DFT results

| crystal | space group | case | method | remark | result | lab value |
|---|---|---|---|---|---|---|
| HfGeO4 | Cmmm | - | PBE | - | density 7.743 g/cm³; mean distance to the nearest neighbour 1.959 Å; lattice constant a 6.564 Å; lattice constant b 6.700 Å; lattice constant c 3.074 Å | - |
| Li2GeO3 | Cmc21 | - | PBEsol | - | density 3.506 g/cm³; mean distance to the nearest neighbour 1.809 Å; lattice constant a 9.616 Å; lattice constant b 5.464 Å; lattice constant c 4.851 Å; mean distance from the Li site to its 5 nearest neighbours 2.172 Å | density 3.53 g/cm³ (294 K), a = 9.634, b = 5.481, c = 4.843 Å (diffraction, on the paper's own axes) |
| La5Sb3 | P63/mcm | - | PBEsol | - | density 6.967 g/cm³; mean distance to the nearest neighbour 3.216 Å; lattice constant a 9.446 Å; lattice constant c 6.537 Å; mean distance from the Sb site to its 11 nearest neighbours 3.462 Å | a = 9.42, c = 6.62 Å (D8_8) |
| LiInCo2O4 | C2/m | - | PBEsol | - | density 6.449 g/cm³; mean distance to the nearest neighbour 2.065 Å; lattice constant a 10.09 Å; lattice constant b 3.073 Å; lattice constant c 5.090 Å; β of the conventional cell 97.96 ° | - |
| NbHfCN | R3m | - | PBEsol | - | density 10.94 g/cm³; mean distance to the nearest neighbour 2.228 Å; lattice constant a 3.167 Å | - |
| SnSiGe2 | P3m1 | P3m1 order with 100% unlike pairs | PBEsol | - | density 4.901 g/cm³; mean distance to the nearest neighbour 2.465 Å | - |
| CsRbPb2Br6 | P4/mmm | - | PBEsol | - | density 4.590 g/cm³; mean distance to the nearest neighbour 3.169 Å; lattice constant a 5.856 Å; lattice constant c 11.73 Å; mean distance from the Br site to its 2 nearest neighbours 2.930 Å | - |
| Cr2PBr2I | Pmm2 | AFM stacking of FM (110) layers | rev-vdW-DF2 | - | density 4.908 g/cm³; mean distance to the nearest neighbour 2.494 Å | - |
| Ga2HgTe4 | I-4 | - | PBE | - | density 5.989 g/cm³; mean distance to the nearest neighbour 2.704 Å; lattice constant a 6.263 Å; lattice constant c 12.02 Å; mean distance from the Hg site to its 4 nearest neighbours 2.877 Å | density 6.42 g/cm³ (direct experimental density, not x-ray), a = 6.025 Å (tetragonal defect chalcopyrite type) |
| TiMo3Te8 | Imm2 | - | rev-vdW-DF2 | - | density 7.372 g/cm³; mean distance to the nearest neighbour 2.737 Å; lattice constant a 3.569 Å; lattice constant b 27.54 Å; lattice constant c 6.219 Å; mean distance from the Ti site to its 6 nearest neighbours 2.762 Å | - |
| BiIn | Fm-3m | - | PBEsol | - | density 9.015 g/cm³; mean distance to the nearest neighbour 3.101 Å; lattice constant a 6.202 Å; mean distance from the Bi site to its 6 nearest neighbours 3.101 Å | - |
| Ba3Mg2Hf3As10 | Amm2 | - | PBE | - | density 6.421 g/cm³; mean distance to the nearest neighbour 2.695 Å; lattice constant a 6.343 Å; lattice constant b 15.81 Å; lattice constant c 9.000 Å; mean distance from the As site to its first shell of neighbours 2.987 Å | - |
| In6N3P2As | P3m1 | - | r2SCAN | - | density 5.797 g/cm³; mean distance to the nearest neighbour 2.297 Å; lattice constant a 3.865 Å; lattice constant c 19.21 Å; mean distance from the In site to its first shell of neighbours 2.333 Å | - |
| LaOI | P4/nmm | - | PBEsol | - | density 6.018 g/cm³; mean distance to the nearest neighbour 2.731 Å; lattice constant a 4.112 Å; lattice constant c 9.197 Å; mean distance from the I site to its 13 nearest neighbours 3.780 Å | a = 4.14, c = 9.13 Å (PbFCl type) |
| Pb2SnTiO6 | R3m | - | PBEsol | - | density 8.662 g/cm³; mean distance to the nearest neighbour 2.073 Å; lattice constant a 5.669 Å; lattice constant c 13.99 Å; mean distance from the Sn site to its 6 nearest neighbours 2.064 Å | - |
| PbCdTe2 | P-4m2 | - | PBEsol | - | density 5.943 g/cm³; mean distance to the nearest neighbour 2.905 Å; lattice constant a 4.755 Å; lattice constant c 7.103 Å; mean distance from the Pb site to its 4 nearest neighbours 3.111 Å | - |
| ReO3-type WO3 | - | - | r2SCAN | doubtful: two programs disagree under PBEsol | density 6.973 g/cm³ | WO3 (P21/c): density 7.16 g/cm³ (specific gravity) |
| ordered InAs0.25Sb0.75 | Cm | - | PBEsol | - | density 5.664 g/cm³; mean distance to the nearest neighbour 2.731 Å; lattice constant a 15.03 Å; lattice constant b 4.535 Å; lattice constant c 7.856 Å; β of the conventional cell 100.1 ° | - |
| ordered Hf0.5Zr0.5GeO4 | Cm | - | PBE | - | density 5.906 g/cm³; mean distance to the nearest neighbour 1.950 Å; lattice constant a 10.97 Å; lattice constant b 3.855 Å; lattice constant c 7.711 Å; β of the conventional cell 110.6 ° | - |
| Zn2SSe | P21/m | - | PBE | - | density 4.302 g/cm³; mean distance to the nearest neighbour 2.409 Å; lattice constant a 6.695 Å; lattice constant b 3.736 Å; lattice constant c 7.493 Å; β of the conventional cell 95.28 ° | - |
| SbBPAs | R3m | - | r2SCAN | - | density 5.227 g/cm³; mean distance to the nearest neighbour 2.138 Å; lattice constant a 3.181 Å; lattice constant c 25.94 Å; mean distance from the Sb site to its 4 nearest neighbours 3.034 Å | - |
| ordered Hg0.75Zn0.25S0.75Se0.25 | Pm | - | r2SCAN | - | density 6.938 g/cm³; mean distance to the nearest neighbour 2.466 Å; lattice constant a 6.785 Å; lattice constant b 4.141 Å; lattice constant c 7.175 Å; β of the conventional cell 90.21 ° | - |
| CaK2SiO4 | I-42m | - | r2SCAN | - | density 2.685 g/cm³; mean distance to the nearest neighbour 1.976 Å; lattice constant a 6.633 Å; lattice constant c 5.915 Å; mean distance from the K site to its 4 nearest neighbours 2.609 Å | - |
| ordered Ta0.75Nb0.25Ge | Pmmm | - | PBE | - | density 10.57 g/cm³; mean distance to the nearest neighbour 2.622 Å; lattice constant a 3.719 Å; lattice constant b 5.265 Å; lattice constant c 7.429 Å; mean distance from the Ge site to its 6 nearest neighbours 2.630 Å | - |
| BaSrTiNbO6 | F-43m | - | PBEsol | - | density 6.000 g/cm³; mean distance to the nearest neighbour 2.159 Å; lattice constant a 7.996 Å; mean distance from the Nb site to its 6 nearest neighbours 2.008 Å | - |
| ordered TiSi0.5Ge1.5 | C222 | - | r2SCAN | - | density 6.157 g/cm³; mean distance to the nearest neighbour 2.585 Å; lattice constant a 8.521 Å; lattice constant b 8.695 Å; lattice constant c 4.975 Å | - |
| WSi | P-6m2 | - | PBEsol | - | density 11.98 g/cm³; mean distance to the nearest neighbour 2.509 Å; lattice constant a 3.111 Å; lattice constant c 3.503 Å; mean distance from the Si site to its 6 nearest neighbours 2.509 Å | - |
| B2 AgMg | Pm-3m | - | PBE | - | density 5.929 g/cm³; mean distance to the nearest neighbour 2.886 Å; lattice constant a 3.333 Å; mean distance from the Mg site to its 8 nearest neighbours 2.886 Å | density 6.042 g/cm³ (single crystal, 298 K), a = 3.32 Å (B2) |
| CuBaO2 | Cmcm | - | PBE | - | density 5.622 g/cm³; mean distance to the nearest neighbour 2.087 Å; lattice constant a 4.031 Å; lattice constant b 16.61 Å; lattice constant c 4.108 Å; mean distance from the Ba site to its 7 nearest neighbours 2.811 Å | - |
| Hf2MgO5 | Cmcm | - | PBE | - | density 7.047 g/cm³; mean distance to the nearest neighbour 2.031 Å; lattice constant a 3.987 Å; lattice constant b 10.38 Å; lattice constant c 10.50 Å; mean distance from the Hf site to its 6 nearest neighbours 2.106 Å | - |
| TiPbNa2O4 | I-4m2 | - | PBE | - | density 5.556 g/cm³; mean distance to the nearest neighbour 2.148 Å; lattice constant a 4.474 Å; lattice constant c 10.90 Å; mean distance from the Na site to its 4 nearest neighbours 2.311 Å | - |
| LiBeSb | P63mc | - | PBEsol | - | density 4.600 g/cm³; mean distance to the nearest neighbour 2.538 Å; lattice constant a 4.138 Å; lattice constant c 6.705 Å; mean distance from the Be site to its 7 nearest neighbours 2.554 Å | a = 4.154, c = 6.739 Å (diffraction) |